First-principles data

Q: What does r2SCAN+rVV10 give for orthorhombic CsLa₂CuSe₃S [Cmcm, No. 63]?
A: The mean atomic volume is 29.1 A^3/atom.

Task: estimate the r2SCAN meta-GGA result for Sc5PSe5 [C2/m].
Answer: mean atomic volume 21.6 A^3/atom

Q: What does r2SCAN+U give for orthorhombic Rb₂VO(P₂O₇) [P2₁2₁2₁, No. 19]?
A: The mean atomic volume is 16.1 A^3/atom.
Experimentally, it has a volume of 16.04 Å³/atom (diffraction).

Task: estimate the r2SCAN meta-GGA result for rhombohedral Hf₃V₈Mo [R3m, No. 160].
Answer: mean atomic volume 15.7 A^3/atom

Q: What does r2SCAN meta-GGA give for Nb6GeSb [Pm-3]?
A: The mean atomic volume is 17.8 A^3/atom.

Q: What does r2SCAN+rVV10 give for tetragonal C₈H₂₄Ge₄MnN₂S₁₀ [I4̄, No. 82]?
A: The mean atomic volume is 12.8 A^3/atom.

Task: estimate the r2SCAN+U+rVV10 result for rhombohedral CsAg₄Mn₃Cl₁₂ [R32, No. 155].
Answer: mean atomic volume 26.3 A^3/atom

Task: estimate the r2SCAN+rVV10 result for monoclinic Ba₄BiPBr₂ [P2/m, No. 10].
Answer: mean atomic volume 39.8 A^3/atom

Task: estimate the r2SCAN+rVV10 result for AlSbSeCl4 [I-4].
Answer: mean atomic volume 27.6 A^3/atom

Task: estimate the r2SCAN meta-GGA result for ZrV5Mo6 [Immm].
Answer: mean atomic volume 14.9 A^3/atom

Q: What does r2SCAN+rVV10 give for triclinic C₁₇H₁₀F₆N₂NiOS₂ [P1̄, No. 2]?
A: The mean atomic volume is 11.0 A^3/atom.

Task: estimate the r2SCAN+rVV10 result for NaCeTeSe [R3m].
Answer: mean atomic volume 30.3 A^3/atom

Task: estimate the r2SCAN+U result for monoclinic Sr₂Co₂O₅ [C2, No. 5].
Answer: mean atomic volume 13.9 A^3/atom
In the lab, Sr2Co2O5 (Ima2) shows a volume of 13.36 Å³/atom (diffraction).

Q: What does r2SCAN meta-GGA give for KAc2IrO6(O2) [P2/m]?
A: The mean atomic volume is 14.6 A^3/atom.

Task: estimate the r2SCAN+rVV10 result for monoclinic Ca₂ZnBi₂ [P2₁/c, No. 14].
Answer: mean atomic volume 29.3 A^3/atom

Q: What does r2SCAN+U give for monoclinic BaCdPuO₅ [C2/c, No. 15]?
A: The mean atomic volume is 17.7 A^3/atom.

Task: estimate the r2SCAN+rVV10 result for rhombohedral MgHPO₃·6H₂O [R3, No. 146].
Answer: mean atomic volume 8.3 A^3/atom
When it is measured, the volume is 8.53 Å³/atom (108 K, diffraction).

Q: What does r2SCAN meta-GGA give for Rh5ZnGa4 [P4/mmm]?
A: The mean atomic volume is 13.5 A^3/atom.

Task: estimate the r2SCAN meta-GGA result for monoclinic Hf₂V₄Si₃C₃ [C2/c, No. 15].
Answer: mean atomic volume 12.2 A^3/atom

Task: estimate the r2SCAN meta-GGA result for AgTcO4Br [C2/m].
Answer: mean atomic volume 18.9 A^3/atom

Task: estimate the r2SCAN meta-GGA result for LaPd2In4 [Pnma].
Answer: mean atomic volume 22.2 A^3/atom

Q: What does r2SCAN meta-GGA give for Co2Rh7 [P-31m]?
A: The mean atomic volume is 13.3 A^3/atom.

Q: What does r2SCAN+rVV10 give for trigonal LiScPo₂ [P3̄m1, No. 164]?
A: The mean atomic volume is 27.6 A^3/atom.

Task: estimate the r2SCAN+rVV10 result for CsLuZnTe2Se [Cmcm].
Answer: mean atomic volume 32.1 A^3/atom

Task: estimate the r2SCAN meta-GGA result for Cu2(OH)3Cl [P21/c].
Answer: mean atomic volume 10.5 A^3/atom
In the lab, Cu2(OH)3Cl (P21/c) shows a volume of 10.57 Å³/atom (diffraction).

Q: What does r2SCAN+U give for AgBiCo2F8 [Cmmm]?
A: The mean atomic volume is 14.6 A^3/atom.

Task: estimate the r2SCAN+rVV10 result for monoclinic Cs₃UNp₂Se₆ [C2/m, No. 12].
Answer: mean atomic volume 34.1 A^3/atom

Q: What does r2SCAN+U give for triclinic NiMn₂SnO₆ [P1, No. 1]?
A: The mean atomic volume is 10.7 A^3/atom.

Task: estimate the r2SCAN+rVV10 result for triclinic C₁₄H₁₀Cl₂N₂O [P1̄, No. 2].
Answer: mean atomic volume 11.1 A^3/atom

Q: What does r2SCAN+rVV10 give for monoclinic Rb₃KNp₂Te₆ [C2/m, No. 12]?
A: The mean atomic volume is 39.6 A^3/atom.

Q: What does r2SCAN meta-GGA give for tetragonal Ni₁₂Pt₃Zn [P4/mmm, No. 123]?
A: The mean atomic volume is 11.7 A^3/atom.

Q: What does r2SCAN meta-GGA give for SrPdUO6 [P-31c]?
A: The mean atomic volume is 15.1 A^3/atom.